{"formula": "monazite-(Nd) (NdPO4)", "xc": "PBE", "remark": "of the electrons alone, at long wavelengths", "refractive index": 1.87, "birefringence": 0.0830, "measured": "refractive index 1.793 (monazite, at 589 nm, least principal value, natural mineral)"}
{"formula": "WOCl4", "sg": "I4, No. 79", "xc": "r²SCAN+rVV10", "remark": "the highest polar mode's", "TO phonon at Γ [cm⁻¹]": 820}
{"formula": "pyrochlore La2Hf2O7", "sg": "Fd-3m", "xc": "r2SCAN", "remark": "the highest polar mode's", "TO phonon at Γ [cm⁻¹]": 502}
{"formula": "dolomite (CaMg(CO3)2)", "xc": "RPBE", "isotropic shear modulus [GPa]": 39.7, "isotropic Young's modulus [GPa]": 102, "isotropic Poisson's ratio": 0.280, "elastic constant C11 [GPa]": 169, "elastic constant C12 [GPa]": 56.3, "elastic constant C13 [GPa]": 43.6, "measured": "shear modulus 45.7 GPa (295 K, Voigt-Reuss-Hill average of measured elastic constants), Young's modulus 116.6 GPa (dolomite), Poisson's ratio 0.3 (dolomite), C11 205 GPa (dolomite), C12 71 GPa (dolomite), C13 57.4 GPa (ultrasonic)"}